Computed values

compound & symmetry & case & experiment & method & remark & result \\
\hline
HfPtCuIn & F-43m & - & - & SevenNet-0 (machine-learned potential) & - & bulk modulus 162 GPa \\
CdBi$_{2}$S$_{4}$ & R-3m & - & - & r2SCAN+D3(BJ) & - & bulk modulus 42 GPa \\
β-acetonitrile (C$_{2}$H$_{3}$N) & Cmc2$_{1}$ & at 2 GPa & - & HSE06+D3 & - & electron effective mass 1.03 m_e \\
V$_{2}$Fe$_{3}$Sn$_{3}$ & Pmmm & on the lattice of Mn2Fe3Sn3 & - & PBEsol & - & density of states within about 0.2 eV of the Fermi level 1.069 states/eV per atom; spin polarisation near the Fermi level -5.96 %; largest spin moment on one atom 2.057 μB \\
CePdSi & P63/mmc & - & - & SevenNet-0 (machine-learned potential) & - & elastic constant C44 24.19 GPa; Poisson's ratio (Hill average) 0.391; longitudinal speed of sound in a polycrystal 4.247 km/s; transverse speed of sound in a polycrystal 1.794 km/s; elastic Debye temperature 220.2 K \\
CuCNS & P63mc & - & - & LAK & - & onset of strong absorption (10 per μm) 3.342 eV; reflectance at 589 nm 16.22 %; refractive index at 589 nm 2.349; extinction coefficient at 589 nm 0.000; refractive index at 193 nm 1.671; extinction coefficient at 193 nm 0.613 \\
Ba$_{6}$Re$_{2}$N$_{6}$O & R-3 & +0.8% biaxial strain in the (0001) plane & - & PBEsol & - & spin polarisation near the Fermi level -2.35 %; largest spin moment on one atom 0.027 μB; energy relative to the unstrained cell 1.190 meV/atom; mean in-plane stress, positive in tension 1.077 GPa \\
BaNaSeF & P4/nmm & - & - & HSE06 & - & calculated smallest direct gap 3.881 eV; hole mass (harmonic mean over directions) 0.945 m_e \\
MgLi$_{2}$SnS$_{4}$ & P-42m & - & - & rSCAN & doubtful: it includes the strain energy of another functional's geometry & formation energy -1.23 eV/atom \\
HfMoSn2Se8 & C2/m & -1.5% biaxial strain in the (010) plane & - & PBEsol+DMFT & - & largest lasting moment of a d shell in the paramagnet 1.311 μB; largest instantaneous moment of a d shell 2.156 μB; mass enhancement of the quasiparticles 1.931 \\
TaW$_{2}$Ti$_{4}$Cu$_{2}$ & C2/m & on the lattice of TaW2Ti4Mo2 & - & HSE06 & - & calculated band gap 0.00 eV \\
TaPt$_{2}$S$_{2}$Se$_{4}$ & P3m1 & +1% uniaxial strain along [11-20] & - & r2SCAN+D3(BJ) & - & lattice constant a 3.592 Å; lattice constant c 17.02 Å; density 8.252 g/cm³; mean distance to the nearest neighbour 2.485 Å; shortest distance from Pt to its first shell of neighbours 2.406 Å; longest distance from Pt to its first shell of neighbours 2.492 Å \\
B2 VRu & - & - & volume = 13.50 Å³/atom (diffraction) & r2SCAN & - & volume 13.4 Å³/atom \\
scheelite-type barium tungstate & - & -1.5% biaxial strain in the (001) plane & - & r2SCAN & - & strain normal to the (001) plane 1.608 % \\
In$_{2}$ZnTe$_{2}$ & P2$_{1}$/m & - & - & PBEsol & - & formation energy -0.15 eV/atom \\
VPSe & Immm & +1.5% biaxial strain in the (001) plane & - & r2SCAN & - & longest distance from V to its first shell of neighbours 2.797 Å; strain normal to the (001) plane -0.864 % \\